{"compound": "Gd₃BiMnTi₃O₁₄", "space_group": "R-3m", "method": "HSE06", "computed Eg^dir [eV]": 3.19, "computed Eg (with SOC) [eV]": 3.11}
{"compound": "TlInS2", "space_group": "R-3m", "method": "HSE06", "computed Eg^dir [eV]": 1.86, "lab value": "TlInS2 (layered, C2/c): smallest direct gap 2.58 eV (10 K, absorption and reflection spectroscopy)"}
{"compound": "Sc3Al5O12", "space_group": "Ia-3d", "method": "HSE06", "computed Eg^dir [eV]": 5.87}
{"compound": "La₂SF₄", "space_group": "R-3m", "method": "r2SCAN+rVV10", "computed Eg^dir [eV]": 3.95}
{"compound": "lithium gallium silicide LiGa₆Si", "space_group": "Imma", "method": "HSE06", "computed Eg^dir [eV]": 1.20}
{"compound": "Be₂PoTe", "space_group": "P-4m2", "method": "HSE06", "computed Eg^dir [eV]": 2.37}
{"compound": "radium lutetium tantalum oxide Ra₂LuTaO₆", "space_group": "R-3m", "method": "PBE0", "computed Eg^dir [eV]": 5.06, "computed Eg (with SOC) [eV]": 4.91, "ρ [g/cm3]": 9.83, "decomposition energy ΔEd (compound minus competing phases) [meV atom⁻¹]": 46}
{"compound": "sodium gold sulfide Na₃Au₅S₄", "space_group": "Ccc2", "method": "HSE06", "computed Eg^dir [eV]": 3.07}
{"compound": "stibnite (antimony trisulfide)", "method": "HSE06", "computed Eg^dir [eV]": 1.96, "lab value": "smallest direct gap 1.72 eV (single crystal, direct, optical absorption)"}
{"compound": "LiTaO3", "space_group": "Pnma", "method": "r2SCANh", "computed Eg^dir [eV]": 4.07, "computed Eg (with SOC) [eV]": 4.07, "ρ [g/cm3]": 7.79, "decomposition energy ΔEd (compound minus competing phases) [meV atom⁻¹]": 113, "lab value": "LiTaO3 (R3c): smallest direct gap 4.9 eV (298 K), band gap 4.8 eV (powder, UV-vis diffuse reflectance), density 7450 kg/m³, or 7.45 g/cm³ (single crystal, trigonal 3m)"}
{"compound": "potassium platinum tin sulfide K₂Pt₃SnS₆", "space_group": "R-3m", "method": "optB86b-vdW", "computed Eg^dir [eV]": 1.58}
{"compound": "MoSe₂ (molybdenum diselenide)", "space_group": "R3m", "method": "HSE06+D3", "computed Eg^dir [eV]": 2.11, "computed Eg (with SOC) [eV]": 1.11, "ρ [g/cm3]": 7.47, "decomposition energy ΔEd (compound minus competing phases) [meV atom⁻¹]": -239, "lab value": "MoSe2 (2H, P63/mmc): density 6.9 g/cm³; MoSe2 (3-layer polytype, R3m): optical gap 1.51 eV (nanostructure, 2 layers, photoluminescence); MoSe2 (P63/mmc): smallest direct gap 1.57 eV (300 K, A exciton transition energy, exciton binding not added)"}
{"compound": "AgAu₄I₄Cl", "space_group": "I2₁2₁2₁", "method": "HSEsol", "computed Eg^dir [eV]": 2.57, "computed Eg (with SOC) [eV]": 2.31, "ρ [g/cm3]": 6.47, "decomposition energy ΔEd (compound minus competing phases) [meV atom⁻¹]": 30}
{"compound": "(OF₂)(CF₄)", "space_group": "P2₁", "method": "HSE06+D3", "computed Eg^dir [eV]": 6.60, "ρ [g/cm3]": 1.80, "decomposition energy ΔEd (compound minus competing phases) [meV atom⁻¹]": 30}
{"compound": "Li₂BeSiO₄ (lithium beryllium silicate)", "space_group": "Pc", "method": "HSE06", "computed Eg^dir [eV]": 8.32}
{"compound": "barium actinium zinc telluride BaAc₂ZnTe₅", "space_group": "I4/mcm", "method": "HSE06", "computed Eg^dir [eV]": 1.24}
{"compound": "FeAlO2(OH)2", "space_group": "Pmn21", "method": "HSE06", "computed Eg^dir [eV]": 3.33}
{"compound": "MgAl₂SiN₄", "space_group": "Pmn2₁", "method": "r2SCAN", "computed Eg^dir [eV]": 5.05}
{"compound": "SrCaTa₃NbSi₈O₂₈", "space_group": "P1", "method": "HSE06", "computed Eg^dir [eV]": 5.46}
{"compound": "Zn(NH₂)Cl", "space_group": "Pna2₁", "method": "r2SCAN", "computed Eg^dir [eV]": 3.80}
{"compound": "yttrium gold bismuth antimonide Y₃Au₃BiSb₃", "space_group": "R3c", "method": "HSE06", "computed Eg^dir [eV]": 1.10}
{"compound": "Ga2GeTe2", "space_group": "R3m", "method": "HSE06+D3", "computed Eg^dir [eV]": 0.93, "ρ [g/cm3]": 5.67, "decomposition energy ΔEd (compound minus competing phases) [meV atom⁻¹]": 2}
{"compound": "K5Cu7O6", "space_group": "Immm", "method": "HSE06", "computed Eg^dir [eV]": 2.33, "ρ [g/cm3]": 3.48, "decomposition energy ΔEd (compound minus competing phases) [meV atom⁻¹]": 50}
{"compound": "ordered Ga₀.₂Al₀.₈P", "space_group": "Cmc2₁", "method": "HSE06", "computed Eg^dir [eV]": 2.88}